Crystal  Symmetry  System  Method  Computed direct band gap [eV]  experimental value
Ca1 Ge1 O3  R-3c  -  PBE+D3(BJ)  2.753  -
lonsdaleite Si  -  ε = +1.5% along [11-20], all other strain components zero  DFT-HSE06  1.524  unstrained Si (Fd-3m): smallest direct gap 3.37 eV (298 K)
stishovite (SiO2)  P42/mnm  -1% uniaxial strain along [100]  GW (G₀W₀@PBE)  8.437  unstrained SiO2 (P42/mnm): optical gap 8.75 eV (single crystal, 290 K, optical absorption threshold)
rock salt BaSe  Fm-3m  -  GW (G₀W₀@PBE)  3.283  smallest direct gap 3.66 eV (NaCl structure, 2 K, at X)
dolomite-type CdMgC2O6  -  -  SCAN  5.210  -
fluorite CdF2  -  (001) biaxial strain, ε = +0.8%  HSE06@PBE  5.583  unstrained CdF2 (Fm-3m): smallest direct gap 8.4 eV
w-BN  P63mc  -  AM05  8.314  BN (hexagonal (h-BN), P63/mmc): smallest direct gap 6.4 eV (film, 300 K, photocurrent spectroscopy)
Cl1 Na1  -  -  WC  5.092  band gap 8.6 eV (298 K)
Al2 S4 Zn1  Fd-3m  -  PBEsol+D3  2.373  -
Be2 Mg1 N2  P-3m1  uniaxial strain ε = +0.5% along [0001]  PBE0  7.085  -
Fe1 Nb1 Sb1  F-43m  at 3 GPa  GW (G₀W₀@PBE)  0.905  -
rock salt CaSe  -  -  PBEsol+D3  3.040  smallest direct gap 4.9 eV (NaCl structure, 2 K, at X)
Al1 Ga1 N2  R3m  at 1.5 GPa  GLLB-SC  4.434  -
hawleyite (CdS)  -  at 6 GPa  DFT-HSE06  2.059  CdS (cubic, F-43m) at ambient pressure: band gap 2.48 eV
B2 Ga1 N2 P1  I-4m2  (001) biaxial strain, ε = +3.6%  GW (G₀W₀@PBEsol)  1.941  -
B2 P1 Sb1  P-4m2  at 6 GPa  PBEsol0  1.964  -